Computed values

PET-OMat-S (machine-learned potential) predicts that Ag2RhCu (space group P4mm) has a lowest optical phonon frequency at Γ (imaginary shown as negative) of 85.49 cm^-1.
DFT-r2SCAN predicts that trigonal Ga₂Al₂AsSb₃ (space group #156) has a cell length a of 4.261 Å, a c-axis length of 14.07 Å, a ρ of 4.754 g/cc, a mean NN distance of 2.587 Å, a shortest bond length from Al to its first coordination sphere of 2.635 Å and a longest Al–X distance (X = first-shell neighbor) of 2.676 Å.
DFT-HSE06 gives trigonal Ba₂H₂O₂ClBr (space group #156) a ΔHf of -2.19 eV atom⁻¹.
SevenNet-0 (machine-learned potential) gives monoclinic InAl₃N₃Sb (space group #6) (lattice fixed to that of InAl₃N₃As) (remark: without LO-TO splitting) a top zone-centre optical mode of 687 cm^-1.
SevenNet-0 (machine-learned potential) predicts that orthorhombic Na₃HF₂ (space group #71) (-1.6% strain applied along the [001] axis) has a strain energy per atom of 0.623 meV per atom and a uniaxial stress (+ tensile, − compressive) of -0.952 GPa.
mBEEF gives tetragonal Cs₂Sr₂PBi (space group #99) ((100) plane strained biaxially by -1.5%) a strain energy per atom of 2.825 meV per atom and a half-trace of the in-plane stress tensor (compression negative) of -0.595 GPa.
DFT-PBEsol gives tetragonal VTaC₂ (space group #99) a ΔHf of -0.56 eV atom⁻¹.
DFT-r2SCAN predicts that orthorhombic K₄SiGeP₄ (space group #23) (+1% strain applied along the [001] axis) has a strain energy per atom of 0.357 meV per atom and a uniaxial stress (+ tensile, − compressive) of 0.409 GPa.
DFT-r2SCAN predicts that rhombohedral TaNbCuAl₃ (space group #160) (+2% strain applied along the [11̄00] axis) has a theoretical energy gap of 0.00 eV.
DFT (LDA) gives 1T-HfSe₂ (space group #164) a lowest optical phonon frequency at Γ (imaginary shown as negative) of 101.9 cm^-1.
DFT-r2SCAN gives trigonal Hg₄SSeTe₂ (space group #156) (lattice fixed to that of Cd₄SSeTe₂) a lowest optical phonon frequency at Γ (imaginary shown as negative) of 12.85 cm^-1.
DFT-PBEsol gives tetragonal Ca₂CuO₄ (space group #139) (lattice fixed to that of Sr₂CuO₄) a theoretical energy gap of 0.00 eV.
DFT-HSE06 predicts that tetragonal ZrTiIr₆ (space group #123) has a theoretical energy gap of 0.00 eV.
DFT-HSE06 predicts that stannite-type Cu₂CdSnSe₄ ((100) plane strained biaxially by -1.2%) has a volume of 24.6 Å³ per atom. Measurements on unstrained Cu2CdSnSe4 (I-42m) find a volume of 24.26 Å³/atom (diffraction).
SevenNet-l3i5 (machine-learned potential) predicts that SrIrF6 (space group R-3) has a ΔHf of -2.47 eV atom⁻¹.
MACE-MPA-0 (machine-learned potential) gives monoclinic Sr₂Hf₃O₈ (space group #12) (at 4.5 gigapascals) a volume of 14.8 Å³ per atom.
DFT-PBEsol predicts that triclinic In₂SnGeAs₂ (space group #1) has a volume of 24.7 Å³ per atom.
SOGGA11 gives tetragonal Mg₂Sc₂Co (space group #139) a total magnetic moment per atom of 0.13 μB/atom.
MS0 predicts that tetragonal TaVWRu (space group #99) has a density of states within about 0.2 eV of the Fermi energy of 0.385 states/eV per atom and an average vF of 3.699 10⁵ m/s.
DFT (LDA) predicts that tetragonal Cd₂SnGeP₄ (space group #82) ((100) plane strained biaxially by +3.6%) has a strain energy per atom of 16.81 meV per atom and a half-trace of the in-plane stress tensor (compression negative) of 3.219 GPa.
PBEsol+D3 predicts that orthorhombic Br₃F (space group #36) has a ΔHf of -0.68 eV atom⁻¹.
DFT-PBEsol gives tetragonal Ca₂EuZn₂Ga (space group #139) a density of states within about 0.4 eV of the Fermi energy of 1.289 states/eV per atom, an electron spin polarization in an energy window around EF of 53.73 %, a Hill-averaged shear modulus GH of 26.37 GPa, a VRH Young's modulus of 64.92 GPa, an ω_max(Γ) of the simulation cell of 191.6 cm^-1 and a maximum atom-resolved spin moment of 6.745 μ_B.
DFT (LDA) predicts that Cu2MgCl4 (space group P-42m) has a volume of 20.2 Å³ per atom.
HLE16 gives tetragonal Mg₂Zn₃Te₅ (space group #119) (+1.5% strain applied along the [110] axis) a theoretical direct gap Eg,dir of 2.374 eV.
DFT-PBEsol predicts that tetragonal Cd₂Zn₃S₄Se (space group #119) has a theoretical direct gap Eg,dir of 1.206 eV.
rigid-ion Morse (force field) gives Sc2Al2GeO8 (space group C2/m) (remark: doubtful: the cell and its end members may not have kept one structure) a ΔH_mix relative to Al₄GeO₈ (C2/m) and Sc₄GeO₈ (C2/m) of 109.8 meV per atom.
DFT-r2SCAN gives tetragonal MgZnTe₂ (space group #115) a ΔHf of -0.80 eV atom⁻¹.
DFT-PBEsol predicts that Zn2STe (space group P3m1) has a lowest optical phonon frequency at Γ (imaginary shown as negative) of 34.43 cm^-1.
DFT-PBEsol predicts that CaAg2SiS3Se (space group P1) (remark: doubtful: the gap is so narrow that the bands may be inverted) has an electron effective mass of 0.24 mₑ.
DFT-r2SCAN gives rhombohedral KNS₃ (space group #160) a volume of 24.2 Å³ per atom.
DFT-r2SCAN predicts that rhombohedral RbLuTe₂ (space group #166) has a directionally averaged hole effective mass (harmonic mean) of 0.337 mₑ.
DFT (LDA) predicts that rhombohedral CaCd₂ZnSe₄ (space group #160) has a volume of 27.1 Å³ per atom.